AlNi3La3(021) (space group Cmcm) (treated as non-magnetic) was studied in r2SCAN, where its work function equals 2.59 eV.
Within r2SCAN, Yb3Ge5(10-10) (space group P-62m) (remark: on the YbGe side of (10−10), with the saddle 0.10 eV below the gas) is found to have a barrier to splitting gaseous NH3 in r2SCAN of 0.00 eV.
Within r2SCAN, AgPb16Zr12Ti3O48 (space group P1) is found to have a density of 7.97 g/cm³, an energy above competing phases of 64 meV/atom and a cohesive energy of 5.85 eV/atom.
Within r2SCAN+U, Mg in an interstitial position (Mg_i) in WGd2O6 (space group P212121) is found to have a binding energy of one added Mg atom of 0.56 eV, a voltage for one added Mg atom of 0.28 V, a volume that one added Mg atom takes up of 6.7 Å³ and a change of the cell's net moment with one Mg atom added of 0.00 μB.
Pt8Te (space group I4/mmm) was studied in r2SCAN, where its density equals 19.49 g/cm³, its energy above competing phases equals 117 meV/atom, its cohesive energy equals 5.25 eV/atom and its states at Fermi level equals 0.94 per eV per atom.
Within HSE06, SrCaLaBiO6 (space group Pc) is found to have a theoretical least direct gap of 4.16 eV.
CaGe2O5 (space group Cmce) was studied in r2SCAN+rVV10, where its volume equals 10.8 Å³ per atom. Experimentally, CaGe2O5 (P1) has a volume of 11.28 Å³/atom (diffraction).
CF-type Al2CaO4 was studied in r2SCAN, where its elongation of the equilibrium shape equals 1.046, its flatness of the equilibrium shape equals 1.19, its mean surface energy of the equilibrium shape equals 1.59 J/m², its formation energy of a 5 nm particle equals -3.176 eV per atom and its sphericity of the equilibrium shape equals 0.94.
Ir2Ru(0001) (space group P-3m1) (slab: large) was studied in the study of adsorption in BEEF-vdW (on RPBE's structures), where its spread of the adsorption energy of SH over BEEF-vdW's ensemble equals 0.17 eV.
MoRa3N4 (space group Pbca) was studied in r2SCAN, where its elongation of the equilibrium shape equals 1.09, its flatness of the equilibrium shape equals 1.17, its mean surface energy of the equilibrium shape equals 0.57 J/m² and its formation energy of a 5 nm particle equals -0.809 eV per atom.
Within r2SCAN+rVV10, RhAsSe (space group P213) is found to have a density of 8.10 g/cm³, an energy above competing phases of 10 meV/atom and a cohesive energy of 4.54 eV/atom. In experiments on RhAsSe (pyrite-type derivative), the density is 8.16 g/cm³ (298 K, X-ray density).
SnC2O6 (space group R-3) was studied in r2SCAN+rVV10, where its energy of formation equals -1.52 eV per atom.